Calculated properties

Crystal & Space group & System & Theory & Remark & Result & measured \\
\hline
Nb2TiVSi4 & Pmm2 & +2.4% uniaxial strain along [100] & DFT (PBEsol) & - & lattice constant a 3.348 Å; lattice constant b 7.672 Å; lattice constant c 4.558 Å; density 5.630 g/cm³; mean distance to the nearest neighbour 2.545 Å; shortest distance from V to its first shell of neighbours 2.503 Å & - \\
monoclinic CrFeB$_{8}$ & No. 12 & - & DFT-LDA & doubtful: it includes the strain energy of another functional's geometry & energy of formation -0.29 eV/atom & - \\
monoclinic Y$_{4}$PO$_{4}$I & No. 12 & - & MACE-MPA-0 (machine-learned potential) & - & volume 18.7 Å³/atom & - \\
rhombohedral CaTiO$_{3}$ & No. 160 & - & HSEsol & - & calculated band gap 3.78 eV & CaTiO3 (Pnma): band gap 3.4 eV (single crystal) \\
rhombohedral YInO$_{3}$ & No. 161 & - & DFT (PBEsol) & - & static permittivity 14.1 & YInO3 (P63cm): static permittivity 10 (295 K, impedance spectroscopy) \\
Hg4SSe3 & P3m1 & -1.2% biaxial strain in the (0001) plane & AM05 & - & energy relative to the unstrained cell 2.531 meV/atom; mean in-plane stress, positive in tension -1.227 GPa & - \\
tetragonal Ba$_{2}$PVO$_{6}$ & No. 123 & - & PET-OMat-S (machine-learned potential) & without LO-TO splitting & top optical phonon 891 cm-1 & - \\
hexagonal Mn$_{3}$Fe$_{3}$Sn$_{2}$ & No. 187 & - & DFT (PBEsol) & - & lattice constant a 5.392 Å; lattice constant c 4.189 Å; density 8.971 g/cm³; mean distance to the nearest neighbour 2.494 Å; shortest distance from Mn to its first shell of neighbours 2.430 Å; longest distance from Mn to its first shell of neighbours 2.962 Å & - \\
rhombohedral CdHgSe$_{2}$ & No. 160 & -3% isotropic strain within the (0001) plane & r2SCAN meta-GGA & - & energy relative to the unstrained cell 14.37 meV/atom; mean in-plane stress, positive in tension -2.552 GPa & - \\
monoclinic Zr$_{2}$Ti$_{2}$NbN$_{5}$ & No. 12 & - & DFT (PBEsol) & - & density of states within about 0.2 eV of the Fermi level 0.383 states/eV per atom & - \\
orthorhombic RuNi$_{2}$Cu & No. 65 & using the CoNi$_{2}$Cu cell parameters & DFT-LDA & doubtful & net moment 0.00 μB/atom & - \\
Zn2SeTe & P3m1 & - & r2SCAN meta-GGA & - & mean electron mass 0.13 m_e & - \\
LaScAl2O6 & P-3m1 & +1% biaxial strain in the (10-10) plane, other dimensions held & r2SCAN meta-GGA & - & calculated smallest direct gap 4.153 eV & - \\
monoclinic Si$_{5}$GeN$_{8}$ & No. 9 & shear strain of +2.25% between the [001] and [010] directions & PBE+D3(BJ) & - & mean electron mass 0.57 m_e & - \\
monoclinic Sc$_{2}$YN$_{3}$ & No. 12 & - & DFT (PBEsol) & - & volume 12.3 Å³/atom & - \\
trigonal In$_{4}$Se$_{3}$S & No. 156 & +2% isotropic strain within the (0001) plane & PBE+D3(BJ) & - & energy relative to the unstrained cell 4.590 meV/atom; mean in-plane stress, positive in tension 1.413 GPa & - \\
WC-type NbN & - & - & AM05 & - & volume 10.7 Å³/atom & volume 10.44 Å³/atom (diffraction) \\
tetragonal In$_{2}$PAs & No. 115 & - & HSE06 hybrid DFT & - & calculated smallest direct gap 0.436 eV & - \\
orthorhombic TaW$_{2}$ & No. 69 & - & DFT (PBEsol) & - & density 18.73 g/cm³; mean distance to the nearest neighbour 2.726 Å; lattice constant a 3.183 Å; lattice constant b 4.530 Å; lattice constant c 13.49 Å; mean distance from the Ta site to its 8 nearest neighbours 2.774 Å & - \\
orthorhombic CSi$_{3}$O$_{8}$ & No. 65 & - & DFT (PBEsol) & - & volume 7.5 Å³/atom & - \\
SiO2 & C2 & +1% biaxial strain in the (001) plane & DFT (PBE) & - & calculated band gap 5.56 eV & SiO2 (P3221): optical gap 8.5 eV (the onset of absorption, not the exciton's peak, at 80 K, by optical absorption, on a single crystal) \\
rhombohedral Sn$_{2}$CGe & No. 160 & - & r2SCAN meta-GGA & - & density of states within about 0.2 eV of the Fermi level 0.304 states/eV per atom; mean Fermi velocity 10.02 10⁵ m/s & - \\
cubic Mg$_{3}$SbH$_{3}$ & No. 221 & - & PET-MAD-S 1.6 (machine-learned potential) & - & energy of formation 0.22 eV/atom & - \\
trigonal SnMoS$_{3}$Se & No. 156 & external pressure of 3 GPa & r2SCAN+rVV10 & - & volume 19.9 Å³/atom & - \\